Calculated properties

| Compound | Space group | Theory | Remark | Energy of formation [eV/atom] | measured |
|---|---|---|---|---|---|
| Au₃V | Pm3̄m | HSE | - | -0.13 | - |
| Sn₄HfS₈Se₂ | P3m1 | mBEEF | doubtful: it includes the strain energy of another functional's geometry | -0.63 | - |
| WV₄ | R3̄m | PET-OMat-S (machine-learned potential) | - | -0.04 | - |
| Sc5HfAu4 | P4/mmm | r²SCAN | - | -0.69 | - |
| Ta2GeSeTe | P3m1 | HSE06+D3(BJ) | doubtful: it includes the strain energy of another functional's geometry | -0.37 | - |
| RuNbLiSi | F4̄3m | r²SCAN | - | -0.57 | - |
| In₂Sb₇ | P3̄1m | rSCAN | doubtful: it includes the strain energy of another functional's geometry | 0.26 | - |
| rhodium germanide (RhGe) | Pnma | AM05 | - | -0.59 | formation enthalpy = -113.8 kJ/mol (direct synthesis calorimetry) |
| Cu₃AgCo | R3m | r²SCAN | - | 0.17 | - |
| Sr₄Au₄AsPBi₂ | P3m1 | optB88-vdW | doubtful: it includes the strain energy of another functional's geometry | -0.82 | - |
| UNi4Sn | F-43m | GGA-PBEsol | - | -0.23 | - |
| Al3B4P5As2 | Imm2 | PET-OMAD-S+D3(BJ) (machine-learned potential) | - | -0.21 | - |